When the Y4GaZrS4 (001) surface (I4/m, #87) is calculated with GGA-PBEsol, the E_vac − EF is 3.01 eV. When the (010) surface of Nb35ReN18 (Cm) is calculated with r²SCAN, the E_vac − EF is 3.90 eV. We ran r²SCAN on the Ac2B15 (20-25) surface (R-3m, #166) and found that its E_vac − EF is 4.08 eV. When the C15 PrPt2 (100) surface is calculated with r²SCAN, the E_vac − EF is 3.14 eV. When the cubic NiAs2 (100) surface (non-spin-polarized) is calculated with DFT-LDA, the E_vac − EF is 4.92 eV. When the NiPt3Si4 (012) surface (P21/m, #11) (non-spin-polarized) is calculated with r²SCAN, the E_vac − EF is 4.96 eV. In experiments on TiSi2 (Fddd), the work function is 4.53 eV (photoemission in ultrahigh vacuum). When the C49-TiSi2 (150) surface is calculated with r²SCAN, the E_vac − EF is 4.47 eV. When the AcCuSb2 (116) surface (I4/mmm, #139) is calculated with r²SCAN+rVV10, the E_vac − EF is 3.42 eV. We ran r²SCAN+rVV10 on the Ba2Th5S7 (001) surface (I4/mmm, #139) and found that its E_vac − EF is 2.56 eV. We ran r²SCAN+rVV10 on the Rh5Zn2In5 (010) surface (Pmn21, #31) and found that its E_vac − EF is 4.59 eV. We ran r²SCAN on the MnRhPdIn (100) surface (P21/m, #11) and found that its E_vac − EF is 4.58 eV. We ran r²SCAN on the (10-12) surface of TaNb2SnC2 (P63/mmc) and found that its E_vac − EF is 3.67 eV. We ran r²SCAN on the Ir2Si (10-11) surface (R-3m, #166) and found that its E_vac − EF is 4.88 eV. When the Ti2TcAl (001) surface (Cmcm, #63) is calculated with r²SCAN, the E_vac − EF is 4.57 eV. We ran r²SCAN on the Mg2Cu3Ga (21-31) surface (R-3m, #166) and found that its E_vac − EF is 3.83 eV. When the (10-10) surface of Hf3O (R-3c) is calculated with r²SCAN, the E_vac − EF is 3.20 eV.